{"compound": "Ca1 In2", "space_group": "P6_3/mmc, hexagonal", "method": "DFT-PBEsol", "average DOS within approximately ±0.4 eV of the Fermi level [states/eV per atom]": 0.187}
{"compound": "Hf1 Se4 V1", "space_group": "Pc, monoclinic", "method": "DFT (r2SCAN)", "average DOS within approximately ±0.4 eV of the Fermi level [states/eV per atom]": 0.382, "spin polarization ratio near the Fermi energy [%]": 71.19, "largest single-site spin moment (m_max) [Bohr magnetons]": 1.693}
{"compound": "Cs1 Mn2 P2", "space_group": "I4/mmm, tetragonal", "system": "in the ferromagnetic phase", "method": "WC", "average DOS within approximately ±0.4 eV of the Fermi level [states/eV per atom]": 0.677, "spin polarization ratio near the Fermi energy [%]": -59.09, "largest single-site spin moment (m_max) [Bohr magnetons]": 1.738, "experiment": "Cs1 Mn2 P2 (I4/mmm): ordered moment 2.94 μB (for Mn, 3.5 K, neutron powder diffraction)"}
{"compound": "Hf3Ti5N8", "space_group": "P2/m", "system": "+3% biaxial strain in the (001) plane", "method": "PW91", "average DOS within approximately ±0.4 eV of the Fermi level [states/eV per atom]": 0.421}
{"compound": "Hf3 Re1 S4 Se4", "space_group": "P3m1, trigonal", "system": "pressure: 4 GPa", "method": "DFT-PBEsol", "average DOS within approximately ±0.4 eV of the Fermi level [states/eV per atom]": 0.349, "largest single-site spin moment (m_max) [Bohr magnetons]": 0.011}
{"compound": "orthorhombic SRO", "method": "DFT (LDA)", "average DOS within approximately ±0.4 eV of the Fermi level [states/eV per atom]": 0.832}
{"compound": "TaNbC2", "space_group": "P-6", "system": "-2.4% biaxial strain in the (0001) plane, other dimensions held", "method": "r2SCAN+SOC", "remark": "doubtful: the cell may not be fully relaxed", "average DOS within approximately ±0.4 eV of the Fermi level [states/eV per atom]": 0.432}
{"compound": "Se7 Ta2 Te1 W2", "space_group": "P1, triclinic", "system": "uniaxial ε_[001] = +2.4%, ε_⊥ = 0", "method": "rev-vdW-DF2", "remark": "doubtful", "average DOS within approximately ±0.4 eV of the Fermi level [states/eV per atom]": 0.478}
{"compound": "B6 Co1 Fe5", "space_group": "Amm2, orthorhombic", "system": "(100) plane strained biaxially by +2.4%", "method": "WC", "average DOS within approximately ±0.4 eV of the Fermi level [states/eV per atom]": 0.712, "spin polarization ratio near the Fermi energy [%]": -41.21, "largest single-site spin moment (m_max) [Bohr magnetons]": 1.649}
{"compound": "Al5 Mo1", "space_group": "P6_322, hexagonal", "method": "LAK", "average DOS within approximately ±0.4 eV of the Fermi level [states/eV per atom]": 0.171}
{"compound": "Al2 C4 Ta3 Zr3", "space_group": "P3m1, trigonal", "system": "at the lattice parameters of Ti3Ta3Al2C4", "method": "DFT-PBEsol", "average DOS within approximately ±0.4 eV of the Fermi level [states/eV per atom]": 0.335}
{"compound": "Mo2 Re1 S8 W1", "space_group": "P3m1, trigonal", "system": "shear strain of +1.5% between the [1-100] and [11-20] directions", "method": "PBE+D3(BJ)", "average DOS within approximately ±0.4 eV of the Fermi level [states/eV per atom]": 0.257, "E_strain [meV/atom]": 0.956, "stress in shear [GPa]": 1.178}
{"compound": "Hf3 Si5 W4", "space_group": "Cm, monoclinic", "system": "(001) plane strained biaxially by +1.5%", "method": "optB88-vdW", "average DOS within approximately ±0.4 eV of the Fermi level [states/eV per atom]": 0.518, "E_strain [meV/atom]": 5.795, "average in-plane stress (tensile positive) [GPa]": 3.619}
{"compound": "Al1 C1 Mn3", "space_group": "Pm-3m, cubic", "system": "non-spin-polarized", "method": "TPSS", "average DOS within approximately ±0.4 eV of the Fermi level [states/eV per atom]": 1.561}
{"compound": "Hf1 Nb2 O8 Ti1", "space_group": "Pm, monoclinic", "system": "uniaxially strained by +2.4% along [100]", "method": "DFT (r2SCAN)", "average DOS within approximately ±0.4 eV of the Fermi level [states/eV per atom]": 0.425, "E_strain [meV/atom]": 2.796, "σ_uniaxial (tensile > 0) [GPa]": 3.566}
{"compound": "MoTaSi2", "space_group": "Pmm2", "system": "at 2.5 GPa", "method": "r2SCAN+SOC", "average DOS within approximately ±0.4 eV of the Fermi level [states/eV per atom]": 0.518}
{"compound": "Lu2 Ni12 P7", "space_group": "P-6, hexagonal", "system": "(0001) plane strained biaxially by +4.5%", "method": "optB88-vdW", "average DOS within approximately ±0.4 eV of the Fermi level [states/eV per atom]": 0.568}
{"compound": "Hf1 S4 Sn1", "space_group": "C2/m, monoclinic", "method": "DFT (LDA)", "average DOS within approximately ±0.4 eV of the Fermi level [states/eV per atom]": 0.150}
{"compound": "Al2 As3 Cr6 Ga1 Mg1", "space_group": "P-6m2, hexagonal", "system": "(0001) plane strained biaxially by -0.5%", "method": "TPSS", "average DOS within approximately ±0.4 eV of the Fermi level [states/eV per atom]": 0.667}
{"compound": "Al3 As3 Mn6 Zr1", "space_group": "P-6m2, hexagonal", "system": "(0001) plane strained biaxially by +1.5%", "method": "DFT-PBE", "average DOS within approximately ±0.4 eV of the Fermi level [states/eV per atom]": 0.549, "spin polarization ratio near the Fermi energy [%]": 2.70, "largest single-site spin moment (m_max) [Bohr magnetons]": 2.062}
{"compound": "Cl1 N1 Pt2", "space_group": "P4_2, tetragonal", "system": "(001) plane strained biaxially by +1%", "method": "DFT-PBE", "average DOS within approximately ±0.4 eV of the Fermi level [states/eV per atom]": 0.618, "E_strain [meV/atom]": 1.253, "average in-plane stress (tensile positive) [GPa]": 1.115}
{"compound": "Re1 S6 Se2 W3", "space_group": "P3m1, trigonal", "method": "DFT (LDA)", "average DOS within approximately ±0.4 eV of the Fermi level [states/eV per atom]": 0.221}
{"compound": "Mn3 Pt1 Te4", "space_group": "C2/m, monoclinic", "system": "non-spin-polarized", "method": "DFT-PBEsol", "average DOS within approximately ±0.4 eV of the Fermi level [states/eV per atom]": 1.157}
{"compound": "PdSe2 (palladium diselenide)", "space_group": "Pa-3, cubic", "method": "rVV10", "average DOS within approximately ±0.4 eV of the Fermi level [states/eV per atom]": 0.580, "G_Hill [GPa]": 16.96, "polycrystalline Young's modulus (Hill) [GPa]": 47.62, "second-order elastic constant C11 [GPa]": 97.12, "second-order elastic constant C12 [GPa]": 75.18, "second-order elastic constant C44 [GPa]": 22.72}
{"compound": "Co6 P4 Zn1", "space_group": "P-6m2, hexagonal", "method": "DFT (r2SCAN)", "average DOS within approximately ±0.4 eV of the Fermi level [states/eV per atom]": 0.551}
{"compound": "Ni1 Pd2 Pt5 Si8", "space_group": "Pm, monoclinic", "system": "uniaxially strained by +1.2% along [010]", "method": "DFT (r2SCAN)", "average DOS within approximately ±0.4 eV of the Fermi level [states/eV per atom]": 0.259}
{"compound": "MnB4 (manganese tetraboride)", "space_group": "Immm, orthorhombic", "system": "non-spin-polarized", "method": "DFT (LDA)", "average DOS within approximately ±0.4 eV of the Fermi level [states/eV per atom]": 0.308}
{"compound": "gamma-nickel", "system": "non-spin-polarized", "method": "MS2", "remark": "doubtful", "average DOS within approximately ±0.4 eV of the Fermi level [states/eV per atom]": 1.960}
{"compound": "P2 Sc3", "space_group": "P4/m, tetragonal", "system": "(001) plane strained biaxially by -1.5%", "method": "DFT (LDA)", "average DOS within approximately ±0.4 eV of the Fermi level [states/eV per atom]": 0.852}
{"compound": "C2 Si1 Ti3", "space_group": "P6_3/mmc, hexagonal", "system": "(0001) plane strained biaxially by -1.5%", "method": "DFT (LDA)", "average DOS within approximately ±0.4 eV of the Fermi level [states/eV per atom]": 0.312}
{"compound": "Hf1 N2 Ti1", "space_group": "P3m1, trigonal", "method": "vdW-DF-cx", "average DOS within approximately ±0.4 eV of the Fermi level [states/eV per atom]": 0.368}
{"compound": "NbWHf2Ge8", "space_group": "Pmmm", "method": "AM05", "average DOS within approximately ±0.4 eV of the Fermi level [states/eV per atom]": 0.404}